Task: estimate the LDA result for cubic Pb$_{2}$FeCoO$_{6}$ (lead iron cobalt oxide) in Fm$\bar{3}$m.
Answer: N(E) within ~0.2 eV of E$_{F}$ 0.614 states/eV per atom, spin polarization P close to the Fermi level -11.59 % and highest spin moment of any atom 2.446 μB

Q: What does LDA give for hexagonal Ta$_{2}$VN$_{3}$ (tantalum vanadium nitride) in P$\bar{6}$ (remark: doubtful)?
A: The N(E) within ~0.2 eV of E$_{F}$ is 0.192 states/eV per atom.

Q: What does SCAN give for cubic KRbVF$_{6}$ (potassium rubidium vanadium fluoride) in F$\bar{4}$3m?
A: The N(E) within ~0.2 eV of E$_{F}$ is 0.843 states/eV per atom, the spin polarization P close to the Fermi level is 100 % and the highest spin moment of any atom is 0.971 μB.

Task: estimate the rSCAN result for tetragonal KBiNb$_{2}$O$_{6}$ (potassium bismuth niobium oxide) in I$\bar{4}$2m.
Answer: N(E) within ~0.2 eV of E$_{F}$ 0.328 states/eV per atom

Q: What does rev-vdW-DF2 give for monoclinic Pb$_{3}$C$_{5}$ (lead carbide) in Cm?
A: The N(E) within ~0.2 eV of E$_{F}$ is 0.225 states/eV per atom.

Task: estimate the PBE result for Mo in Im-3m.
Answer: N(E) within ~0.2 eV of E$_{F}$ 0.642 states/eV per atom and average v$_{F}$ 7.876 10⁵ m/s

Q: What does PBEsol give for layered LiTiO2 in R-3m (on the lattice of LiGaO2)?
A: The N(E) within ~0.2 eV of E$_{F}$ is 0.457 states/eV per atom and the average v$_{F}$ is 3.397 10⁵ m/s.

Task: estimate the rSCAN result for rhombohedral Au$_{2}$Cl$_{3}$ (gold chloride) in R$\bar{3}$c.
Answer: N(E) within ~0.2 eV of E$_{F}$ 0.850 states/eV per atom

Task: estimate the PW91 result for trigonal VSiC$_{2}$ in P3m1.
Answer: N(E) within ~0.2 eV of E$_{F}$ 0.434 states/eV per atom

Task: estimate the r2SCAN result for orthorhombic ZrHf$_{3}$N$_{4}$ (zirconium hafnium nitride) in Cmmm.
Answer: N(E) within ~0.2 eV of E$_{F}$ 0.294 states/eV per atom

Q: What does PBEsol give for rhombohedral Co-Ag compound CoAg in R$\bar{3}$m?
A: The N(E) within ~0.2 eV of E$_{F}$ is 1.102 states/eV per atom, the average v$_{F}$ is 3.303 10⁵ m/s, the spin polarization P close to the Fermi level is -73.03 % and the highest spin moment of any atom is 1.839 μB.

Task: estimate the PBEsol result for ZrTi2Nb2N5 in R3m (-1.2% uniaxial strain along [0001]) (remark: doubtful: the k-mesh, or the interpolation on it, may be too coarse).
Answer: N(E) within ~0.2 eV of E$_{F}$ 0.428 states/eV per atom

Task: estimate the PBE result for rhombohedral CrMoC$_{2}$ (chromium molybdenum carbide) in R$\bar{3}$m.
Answer: N(E) within ~0.2 eV of E$_{F}$ 0.508 states/eV per atom, average v$_{F}$ 3.719 10⁵ m/s, spin polarization P close to the Fermi level 28.61 % and highest spin moment of any atom 1.842 μB

Q: What does r2SCAN give for rock salt hafnium mononitride in Fm$\bar{3}$m?
A: The N(E) within ~0.2 eV of E$_{F}$ is 0.296 states/eV per atom, the average v$_{F}$ is 11.13 10⁵ m/s, the G$_{H}$ is 168.3 GPa, the Young's modulus (Voigt–Reuss–Hill average) is 423.7 GPa, the stiffness matrix element C11 is 630.6 GPa and the stiffness matrix element C12 is 123.3 GPa.
Experimentally, HfN (Fm-3m) has a shear modulus of 202 GPa (cubic), a Young's modulus of 530 GPa (fcc), a C11 of 679 GPa (295 K, neutron scattering) and a C12 of 119 GPa (295 K, neutron scattering).

Task: estimate the PBE result for Co3TlN in Pm-3m.
Answer: N(E) within ~0.2 eV of E$_{F}$ 0.661 states/eV per atom, spin polarization P close to the Fermi level -41.67 %, G$_{H}$ 81.19 GPa, Young's modulus (Voigt–Reuss–Hill average) 212.7 GPa, stiffness matrix element C11 295.0 GPa and stiffness matrix element C12 132.2 GPa

Q: What does r2SCAN give for Mn3Zn2Al in P4/mmm?
A: The N(E) within ~0.2 eV of E$_{F}$ is 0.544 states/eV per atom, the spin polarization P close to the Fermi level is -50.09 % and the highest spin moment of any atom is 3.442 μB.